First-principles data

formula & space group & observed & method & remark & longitudinal sound velocity vl (polycrystalline) [km/s] & transverse sound velocity vt of the polycrystalline aggregate [km/s] & Debye temperature ΘD from the average sound velocity [K] \\
\hline
In2GaAlP3Sb & Cm & - & DFT-PBEsol & - & 4.951 & 2.729 & 310.8 \\
Ti6Nb2MoNi3 & Cmmm & - & DFT-PBEsol & doubtful: it relaxed to a cell whose proportions differ from the given one's by over 8% & 5.724 & 2.709 & 370.7 \\
Lu2Sc2N2O3 & Cm & - & DFT-PBEsol & - & 5.719 & 3.129 & 439.1 \\
Al4GaP3Se3 & Pmm2 & - & DFT-PBEsol & - & 5.338 & 3.008 & 354.7 \\
Ti4N & Pm-3m & - & PET-OMat-S (machine-learned potential) & - & 7.431 & 4.141 & 563.0 \\
CoAuNi & I4mm & - & DFT-PBEsol & - & 4.690 & 2.337 & 334.2 \\
PbSn2ZnSe2S2 & Cm & - & DFT-PBEsol & - & 3.063 & 1.616 & 182.5 \\
Sc3SnO & Pm-3m & - & MACE-MPA-0 (machine-learned potential) & - & 5.812 & 3.163 & 399.4 \\
NbMo & Fd-3m & Nb0.5Mo0.5 (alloy, bcc, Im-3m): Debye temperature = 380 K (calorimetric) & PET-OMAD-S (machine-learned potential) & - & 5.412 & 2.489 & 329.4 \\
Ba2TiSnSe6 & Fm-3m & - & DFT (LDA) & - & 3.965 & 2.023 & 226.7 \\
MgHfCuZn & F-43m & - & SevenNet-l3i5 (machine-learned potential) & - & 4.343 & 2.174 & 284.2 \\
Nb6IrSn & Pm-3 & - & PET-MAD-S 1.6 (machine-learned potential) & - & 4.800 & 2.445 & 311.5 \\
Al2Ga2Sb3P & Cmm2 & - & PET-OMat-S (machine-learned potential) & - & 4.583 & 2.645 & 289.2 \\
Cd4Zn2Se2Te3S & P1 & - & DFT-PBEsol & - & 3.618 & 1.766 & 194.2 \\
MoPd3Se8 & R-3 & - & DFT-PBEsol & - & 4.626 & 2.287 & 285.9 \\
CoNi2Cu3Zn3Al3 & Cmm2 & - & DFT-PBEsol & - & 5.364 & 2.491 & 364.5 \\
Zr7TiC2N2 & Imm2 & - & DFT-PBEsol & - & 6.827 & 3.812 & 504.4 \\
Al4S2TeSe3 & P1 & - & DFT-PBEsol & - & 3.896 & 2.303 & 260.1 \\
Cs2SrZn2Se2S2 & C2/m & - & DFT-PBEsol & - & 3.284 & 1.882 & 203.6 \\
Cu2C & Fm-3m & - & PET-OMat-S (machine-learned potential) & - & 6.120 & 3.185 & 488.6 \\
Y2CoGe3 & Cm & - & DFT-PBEsol & - & 4.896 & 2.732 & 342.2 \\
ZrMoW4 & F-43m & - & PET-OMAD-S (machine-learned potential) & - & 4.967 & 2.497 & 322.9 \\
SrPbMo2O8 & I-4 & - & DFT-PBEsol & - & 4.393 & 2.247 & 306.9 \\
Rb2AgAlI6 & Fm-3m & - & SevenNet-l3i5 (machine-learned potential) & - & 2.530 & 1.254 & 122.5 \\
Na2LaBiSeS3 & Pm & - & DFT-PBEsol & - & 3.892 & 2.228 & 252.5 \\
Ba3CdSn2O8 & Pm & - & DFT-PBEsol & - & 4.549 & 2.408 & 318.4 \\
L12 ZrAl3 & Pm-3m & ZrAl3 (I4/mmm): Debye temperature = 577 K (single crystal, 295 K, from elastic constants, ultrasonic velocities) & PET-OMAD-S (machine-learned potential) & - & 6.391 & 3.705 & 477.3 \\
ZrMoN & Pmn21 & - & DFT-PBEsol & - & 7.001 & 3.838 & 535.5 \\
Cs2KAc3Te6 & C2/m & - & DFT-PBEsol & - & 2.760 & 1.544 & 145.8 \\
Nb10SnPb & C2/m & - & DFT-PBEsol & doubtful: it relaxed to a cell whose proportions differ from the given one's by over 8% & 5.073 & 2.396 & 305.2 \\
Cu4SnBi & F-43m & - & PET-MAD-S 1.6 (machine-learned potential) & - & 3.381 & 1.280 & 170.8 \\
Ni3PdGa8 & Pm-3m & - & MACE-MPA-0 (machine-learned potential) & - & 4.185 & 1.933 & 256.6 \\